Simulation summary

When tetragonal Ba1 Ca1 Ga10 Sc8 in #139 is calculated with r2SCAN, the V/N is 20.5 Å3/atom.

We ran HSE06 on orthorhombic cesium tetrabromogallate in #62 and found that its V/N is 41.0 Å3/atom.

When monoclinic Ge1 Ni2 Rh1 Sc3 Si2 in #6 is calculated with PBEsol, the V/N is 14.9 Å3/atom.

We ran r2SCAN on Sr2AuN in R3m and found that its V/N is 24.3 Å3/atom. Experimentally, Sr2AuN (Cmcm) has a volume of 23.61 Å³/atom (diffraction).

We ran SevenNet-l3i5 (machine-learned potential) on tetragonal Fe1 Ir1 Si2 Y1 in #119 and found that its V/N is 15.9 Å3/atom.

We ran HSE06 on monoclinic Hg2 S2 Se1 Te2 Zn3 in #8 and found that its V/N is 26.3 Å3/atom.

We ran PBEsol on hexagonal N1 P5 W6 in #189 and found that its V/N is 13.6 Å3/atom.

We ran r2SCAN on InAu in Pm-3m and found that its V/N is 20.7 Å3/atom.

We ran MACE-MPA-0 (machine-learned potential) on monoclinic Ga1 La2 Pd4 Pt2 in #12 and found that its V/N is 19.5 Å3/atom.

We ran r2SCAN on Pd4Ag5 in I4/mmm and found that its V/N is 16.2 Å3/atom.

When monoclinic Bi3 Sb1 Sc6 Te2 in #5 is calculated with PBEsol, the V/N is 25.3 Å3/atom.

We ran PBEsol on orthorhombic Cu2 Ge3 Sr3 in #63 and found that its V/N is 23.8 Å3/atom.

When L12 Fe3Ni in Pm-3m is calculated with PET-OMat-S (machine-learned potential), the V/N is 10.4 Å3/atom.

When Ag2SiTe3 in Cmc21 is calculated with HSE06, the V/N is 30.6 Å3/atom.

When rhombohedral Ag2 Al2 Cu1 in #166 is calculated with PET-OMat-S (machine-learned potential), the V/N is 15.8 Å3/atom.

We ran BEEF-vdW on hexagonal Ga2 Y1 in #191 and found that its V/N is 21.2 Å3/atom. In experiments on Ga2 Y1 (P6/mmm), the volume is 21.10 Å³/atom (diffraction).

When tetragonal Ag4 Al5 in #139 is calculated with PBEsol, the V/N is 16.3 Å3/atom.

When monoclinic Ag1 In1 Se3 Zn1 in #8 is calculated with r2SCAN, the V/N is 26.2 Å3/atom.

When monoclinic As2 Ba1 O8 Zr1 in #12 is calculated with PBEsol, the V/N is 16.1 Å3/atom.

We ran r2SCAN+rVV10 on H2CoO2 in P-3m1 and found that its V/N is 7.6 Å3/atom.

We ran PBEsol on monoclinic Nb1 O8 Sc1 Ta1 Y1 in #3 and found that its V/N is 12.0 Å3/atom.

When triclinic B4 Co2 Fe1 Pd1 in #2 is calculated with PET-OMat-S (machine-learned potential), the V/N is 8.5 Å3/atom.

We ran PBEsol on cubic tantalum(IV) carbide and found that its V/N is 11.0 Å3/atom. As measured, it has a volume of 11.04 Å³/atom (diffraction).

When BeAg2SiTe2Se2 in C2 is calculated with PBEsol, the V/N is 24.4 Å3/atom.

When orthorhombic Ca1 Ge1 O4 Pb1 in #43 is calculated with LDA, the V/N is 14.2 Å3/atom.

When orthorhombic Cu2 Ir1 Ni5 in #71 is calculated with PBEsol, the V/N is 11.1 Å3/atom.

We ran SevenNet-l3i5 (machine-learned potential) on monoclinic Cd3 Pb4 S2 Se4 Te1 in #8 and found that its V/N is 28.0 Å3/atom.

When FeSi2 in Fm-3m is calculated with PET-OMAD-S (machine-learned potential), the V/N is 12.7 Å3/atom. Measurements on FeSi2 (P4/mmm) find a volume of 12.88 Å³/atom (diffraction).

When cubic triplatinum tetroxide in #223 is calculated with r2SCAN, the V/N is 12.5 Å3/atom.

When monoclinic Co2 La4 Sn5 in #12 is calculated with HSEsol, the V/N is 25.0 Å3/atom.

We ran r2SCAN+SOC on orthorhombic Au2 Sb1 Sr2 in #71 and found that its V/N is 27.4 Å3/atom.

We ran r2SCAN on hexagonal Ge1 Si2 Ta3 W3 in #189 and found that its V/N is 15.6 Å3/atom.